Calculated properties

crystal  symmetry  theory  compression modulus [GPa]  measured
NbSi₂  C222, orthorhombic  DFT-r2SCAN  182  NbSi2 (P6222): bulk modulus = 191.5 GPa (single crystal, resonant ultrasound spectroscopy)
KTi₂₀O₈N₁₆  P-3m1, trigonal  DFT-r2SCAN  104  -
Ba₂SiS₄  P2₁/m, monoclinic  r2SCAN+rVV10  35  -
Ta₄WSe₂  I4/mmm, tetragonal  r2SCAN+D4  85  -
Tl₂TiO₅  C2/c, monoclinic  r2SCAN+rVV10  158  -
Ti2Bi  I4/mmm  r2SCAN+rVV10  80  -
MoFeSn  F-43m, cubic  DFT-r2SCAN  188  -
Cs2Pt(TeO3)Cl2  P-1  r2SCAN+rVV10  22  -
Ta3W5Pt  P4/nmm  DFT-r2SCAN  275  -
CuMoO₄  Imma, orthorhombic  r2SCAN+U+rVV10  68  CuMoO4 (α, P-1): bulk modulus = 67 GPa (powder, second-order Birch-Murnaghan fit, B0' fixed at 4, high-pressure XRD)
W₂OsN  P6₃/mmc, hexagonal  DFT-r2SCAN  391  -
HoGaO₃  P6₃cm, hexagonal  DFT-r2SCAN  181  -
Na₃SbO₄  P2/c, monoclinic  DFT-PBEsol  71  -
InGaTa₄Te₄  P2/m, monoclinic  DFT-r2SCAN  20  -
K7Mo3O13  P1  r2SCAN+U  23  -
Gd25Rh53  P-6m2  DFT-r2SCAN  165  -
BaB₄  I4/mmm, tetragonal  r2SCAN+rVV10  80  -
V₃Ge₅As  C2, monoclinic  DFT-r2SCAN  139  -
KW₆Te₈  R-3, rhombohedral  DFT-r2SCAN  41  -
Na₄UO₅  I4/m, tetragonal  DFT-r2SCAN  58  -
BaSb₂O₆  P-31m, trigonal  DFT-r2SCAN  96  -
HfTaAl₂  I4/mmm, tetragonal  DFT-r2SCAN  142  -
TaNbS4  P-6m2  r2SCAN+rVV10  52  -
Co5As  P4/mmm  DFT-r2SCAN  132  -
Cr₂Ti₂O₇  P-1, triclinic  r2SCAN+U  209  -
Mg₄Sn₅O₁₄  P-1, triclinic  DFT-r2SCAN  147  -
BiGaTeO₆  P-31c, trigonal  DFT-r2SCAN  151  -
GaTiV₂N₂  P3m1, trigonal  DFT-r2SCAN  180  -
Y₄Pt₂N  Fd-3m, cubic  DFT-PBEsol  113  -
Sc₂NiCu₃  R-3m, rhombohedral  DFT-r2SCAN  127  -
Ag₃Ir₄O₁₄  R-3m, rhombohedral  DFT-r2SCAN  167  -
CaScAlSiO6  P21/c  DFT-r2SCAN  117  -